When RuNi5 (Amm2) (+1.2% biaxial strain in the (010) plane) is calculated with HSE, the magnetization M is 1.0 μB per atom. We ran DFT-LDA on L12 VPt3 (at 1.5 gigapascals) and found that its magnetization M is 0.3 μB per atom. In the lab, VPt3 (Cu3Au type, Pm-3m) at ambient pressure shows a saturation moment per atom of 0.0253 μB (atomically ordered). We ran r²SCAN on Sc3VCo4 (R-3m) (on the lattice of Sc3VRu4) (remark: doubtful) and found that its magnetization M is 0.3 μB per atom. When monoclinic Cs4IrS4 (C2/m) ([100] axis strained by +3%, remaining dimensions unchanged) is calculated with r²SCAN (remark: not the ground state), the magnetization M is 0.3 μB per atom. When orthorhombic ordered GdNi4Si0.5Ge0.5 (Immm) is calculated with r²SCAN, the magnetization M is 1.2 μB per atom. We ran r²SCAN+D3(BJ)-ATM on tetragonal ScAgCu2F8 (I-4) and found that its magnetization M is 0.2 μB per atom. We ran HSE on tetragonal MnAl (P4/mmm) (120° spiral magnetic order) and found that its magnetization M is 0.0 μB per atom. We ran TASK on tetragonal Ce2CuRuSi2 (P-4m2) and found that its magnetization M is 0.5 μB per atom. When rhombohedral RbTmSe2 (R-3m) is calculated with GGA-PBEsol, the magnetization M is 0.5 μB per atom. We ran r²SCAN on trigonal Mn6CO2 (P-31m) (at 10 gigapascals) and found that its magnetization M is 2.2 μB per atom. We ran optB86b-vdW on rhombohedral Rh3Co2 (R-3m) and found that its magnetization M is 0.7 μB per atom. When tetragonal MnRh2In (P4/mmm) is calculated with AM05, the magnetization M is 1.1 μB per atom. We ran DFT-LDA on cubic UCo2 (Fd-3m) and found that its magnetization M is 0.0 μB per atom. We ran TPSS on Fe3Ge (Pm-3m) (+1% biaxial strain in the (001) plane) and found that its magnetization M is 1.7 μB per atom. In the lab, unstrained Fe3Ge (cubic L1_2 (ε1), Pm-3m) shows a saturation moment per atom of 1.65 μB (0 K). We ran PBEsol+U on PdF2-type NiF2 (Pa-3) (moments at tetrahedral angles) and found that its magnetization M is 0.0 μB per atom. We ran r²SCAN on orthorhombic Ta4FeCu3 (Pmmm) (using the Hf4FeCu3 cell parameters) and found that its magnetization M is 0.2 μB per atom. We ran r²SCAN on cubic VAu3 (Pm-3m) (using the VPt3 cell parameters) and found that its magnetization M is 0.9 μB per atom. We ran MS-B86bl on trigonal InMnVF6 (P312) and found that its magnetization M is 0.8 μB per atom. When cubic Ti2O3 (Ia-3) is calculated with DFT-LDA, the magnetization M is 0.2 μB per atom. When tetragonal IrCoZn2 (P4/mmm) is calculated with WC, the magnetization M is 0.2 μB per atom. When tetragonal CaWMnP2 (I-4m2) (+1% [100] uniaxial strain) is calculated with r²SCAN, the magnetization M is 0.6 μB per atom. When AlB2-type CrB2 (P6/mmm) is calculated with r²SCAN+SOC, the magnetization M is 0.7 μB per atom. We ran DFT-LDA on orthorhombic CoPt2Cu3 (Pmmm) (+1.5% biaxial strain parallel to (001), zero out-of-plane strain) and found that its magnetization M is 0.4 μB per atom. We ran LDA (VWN) on tetragonal UCu2Si2 (I4/mmm) and found that its magnetization M is 0.4 μB per atom. Experimentally, UCu2Si2 (I4/mmm) has a saturation moment per atom of 0.31 μB (single crystal, 4.2 K, magnetisation).